r2SCAN predicts that GdScO2 (space group No. 166) has a max. atomic spin moment ms of 6.870 μB. HSEsol predicts that rutile VO2 (remark: doubtful: the run may have ended in a false, metastable or unconverged electronic or spin state) has a max. atomic spin moment ms of 0.884 μB. HSE06 predicts that NaRuO3 (space group No. 167) has a max. atomic spin moment ms of 1.645 μB. r2SCAN+D3(BJ) gives V3GaO8 (space group No. 8) (-3.6% strain applied along the [010] axis) a max. atomic spin moment ms of 1.115 μB, an E(ε) − E(0) of 8.244 meV/atom and a uniaxial stress (tension positive) of -5.812 GPa. HSE06 predicts that InCrO2 (space group R-3m) has a max. atomic spin moment ms of 2.636 μB. Measurements on unstrained MnS2 (pyrite, Pa-3) find an ordered moment of 5 μB (for Mn). optB88-vdW predicts that MnS2 (space group No. 166) (+2.4% equibiaxial strain in (0001)) has a max. atomic spin moment ms of 2.934 μB. r2SCAN predicts that NiPtF6 (space group No. 148) (-1.5% equibiaxial strain in (10-10)) has a max. atomic spin moment ms of 1.732 μB, an E(ε) − E(0) of 1.680 meV/atom and a mean in-plane normal stress in the tension-positive convention of -1.497 GPa. HSE06 predicts that CoCu4Sn (space group No. 216) (remark: not the ground state; doubtful) has a max. atomic spin moment ms of 2.029 μB. PBEsol+U predicts that LaFeF6 (space group No. 225) (-1.6% equibiaxial strain in (110)) has a max. atomic spin moment ms of 4.525 μB. PBEsol predicts that NiPtCl6 (space group No. 148) has a max. atomic spin moment ms of 1.302 μB. r2SCAN predicts that KFePb2O6 (space group No. 146) (remark: not the ground state) has a max. atomic spin moment ms of 2.404 μB. r2SCAN gives HgCrF6 (space group R-3) a max. atomic spin moment ms of 1.722 μB. HISS predicts that MgV2I6 (space group No. 12) has a max. atomic spin moment ms of 2.838 μB. r2SCAN gives AgMn2InTe4 (space group No. 121) (+1.5% equibiaxial strain in (001)) a max. atomic spin moment ms of 4.467 μB, an E(ε) − E(0) of 1.703 meV/atom and a mean in-plane normal stress in the tension-positive convention of 0.555 GPa. rVV10+SOC predicts that MnZnSe2 (space group No. 115) (remark: not the ground state) has a max. atomic spin moment ms of 4.207 μB and a maximum absolute local orbital moment of 0.018 μB. r2SCAN gives VF2Cl2 (space group P2/c) (at 6 GPa) a max. atomic spin moment ms of 0.905 μB. SCAN gives Pb2MnTeO6 (space group No. 225) (with the lattice vectors of Ba2MnTeO6) a max. atomic spin moment ms of 4.528 μB. r2SCAN+D3(BJ) predicts that Ca5VO6 (space group No. 12) (+2% strain along the [010] axis, no transverse cell relaxation) (remark: not the ground state) has a max. atomic spin moment ms of 2.425 μB. Measurements on CuWO4 (P-1) find an ordered moment of 0.67 μB (triclinic cuproscheelite, for Cu). PBEsol+SOC gives triclinic CuWO4 (space group No. 2) (remark: not the ground state) a max. atomic spin moment ms of 0.592 μB and a maximum absolute local orbital moment of 0.082 μB. PBEsol0 gives NaGdSe2 (space group No. 166) (-2.4% equibiaxial strain in (0001)) a max. atomic spin moment ms of 7.028 μB, an E(ε) − E(0) of 9.766 meV/atom and a mean in-plane normal stress in the tension-positive convention of -2.632 GPa. r2SCAN predicts that PdRuF6 (space group R-3) (+1% biaxial strain in the (0001) plane, other dimensions held) has a max. atomic spin moment ms of 1.408 μB and a mean in-plane normal stress in the tension-positive convention of 0.711 GPa. r2SCAN+rVV10 gives Mn2HgSeTe2 (space group No. 8) (remark: not the ground state) a max. atomic spin moment ms of 4.550 μB. HISS predicts that Co3NiF4Br4 (space group No. 8) has a max. atomic spin moment ms of 2.693 μB. When RbVCl3 (P63/mmc) is measured, the ordered moment is 2.31 μB (for V, extrapolated to 0 K, by neutron scattering). mBEEF gives RbVCl3 (space group No. 194) (remark: not the ground state) a max. atomic spin moment ms of 2.685 μB.